Simulation summary

silicon(IV) oxide (SiO2) (space group Cmce), under uniaxial strain of +1% in the [010] direction
functional: BKS (force field)
average volume per atom: 17.5 Å3/atom
lab value: unstrained SiO2 (P3221): volume = 12.55 Å³/atom (diffraction)

N2NbTi (space group R3m)
functional: PET-OMAD-S (machine-learned potential)
average volume per atom: 12.4 Å3/atom